{"compound": "triclinic FeVO₄·H₂O", "space_group": "P-1", "method": "DFT-PBE", "magnetic moment per atom [μB/atom]": 0.00}
{"compound": "tetragonal CrClF₂", "space_group": "P4₂/mnm", "method": "r²SCAN+U", "maximum local magnetic moment [μ_B]": 2.43, "μ_0M_s [T]": 0.00, "FM stabilisation energy against the most favourable competing order [meV per magnetic atom]": -22}
{"compound": "KNaSi8", "space_group": "P21/c", "method": "r²SCAN+rVV10", "bulk modulus B_0 [GPa]": 31}
{"compound": "triclinic Zn₃V₄(PO₄)₆", "space_group": "P-1", "method": "r²SCAN+U", "maximum local magnetic moment [μ_B]": 1.51, "μ_0M_s [T]": 0.00, "FM stabilisation energy against the most favourable competing order [meV per magnetic atom]": -10}
{"compound": "tetragonal CuGaI₄", "space_group": "I-4", "method": "DFT-PBE", "E_f [eV atom⁻¹]": -0.41}
{"compound": "GeB4O8", "space_group": "C2/c", "method": "r²SCAN+rVV10", "volume [A^3/atom]": 10.5}
{"compound": "tetragonal Ca₃Mn₃SnGe₂", "space_group": "P4/nmm", "method": "r²SCAN+rVV10", "calculated direct band gap [eV]": 0.06}
{"compound": "NbOs2", "space_group": "Cmcm", "method": "DFT-r2SCAN", "E_f [eV atom⁻¹]": 0.01}
{"compound": "Mg2Ru5Sn3", "space_group": "I4/m", "method": "DFT-r2SCAN", "crystallographic density D_x [g cm⁻³]": 9.61, "energy above the convex hull of competing phases [meV/atom]": 15, "cohesive energy per atom [eV atom⁻¹]": 4.61, "electronic DOS g(E_F) [per eV per atom]": 0.88}
{"compound": "cubic Li₂AgBi", "space_group": "F-43m", "method": "r²SCAN+rVV10", "E_f [eV atom⁻¹]": -0.38}
{"compound": "triclinic Tl₄SnSe₂S₂", "space_group": "P-1", "method": "r²SCAN+rVV10", "volume [A^3/atom]": 29.9}
{"compound": "cubic TlCu₃O₄", "space_group": "Fm-3m", "method": "r²SCAN+rVV10", "crystallographic density D_x [g cm⁻³]": 7.74, "energy above the convex hull of competing phases [meV/atom]": 75, "cohesive energy per atom [eV atom⁻¹]": 3.99, "electronic DOS g(E_F) [per eV per atom]": 0.14}
{"compound": "chalcopyrite CuBSe₂", "method": "r²SCANh", "calculated direct band gap [eV]": 2.31, "crystallographic density D_x [g cm⁻³]": 5.72, "energy above the convex hull of competing phases [meV/atom]": 5}
{"compound": "tetragonal Rb₄Cu₄Br₈Cl₃", "space_group": "P4/mmm", "method": "r²SCAN+rVV10", "calculated band-gap energy [eV]": 0.00}
{"compound": "monoclinic BaCuMn₂O₆", "space_group": "C2/m", "method": "DFT-PBE", "volume [A^3/atom]": 14.0}
{"compound": "TiV2S4", "space_group": "Pmna", "method": "DFT-r2SCAN", "crystallographic density D_x [g cm⁻³]": 3.94, "energy above the convex hull of competing phases [meV/atom]": 22, "cohesive energy per atom [eV atom⁻¹]": 5.10}
{"compound": "ZrSe2", "space_group": "P-3m1", "method": "HSE06+D3", "volume [A^3/atom]": 23.8}
{"compound": "orthorhombic NiGe", "space_group": "Pnma", "method": "DFT-PBE", "volume [A^3/atom]": 13.7, "experiment": "volume = 13.40 Å³/atom (diffraction)"}
{"compound": "MnCrVO6", "space_group": "P-1", "method": "r²SCAN+U", "crystallographic density D_x [g cm⁻³]": 4.13}
{"compound": "Cs2NbOCl4F", "space_group": "I4mm", "method": "r²SCANh", "calculated direct band gap [eV]": 3.59, "crystallographic density D_x [g cm⁻³]": 3.40}
{"compound": "monoclinic NbBr₄", "space_group": "C2/m", "method": "DFT-HSE06", "calculated band-gap energy [eV]": 1.76}
{"compound": "Sr3Fe2O5(OH)2", "space_group": "I4/mmm", "method": "DFT-PBE", "maximum local magnetic moment [μ_B]": 3.19, "μ_0M_s [T]": 0.00, "FM stabilisation energy against the most favourable competing order [meV per magnetic atom]": -280}
{"compound": "monoclinic NaLi₂Cu₃O₆", "space_group": "C2/m", "method": "DFT-HSE06", "E_f [eV atom⁻¹]": -1.01}
{"compound": "monoclinic CoFeF₆", "space_group": "P2₁/c", "method": "r²SCAN+U", "crystallographic density D_x [g cm⁻³]": 3.73, "energy above the convex hull of competing phases [meV/atom]": 3}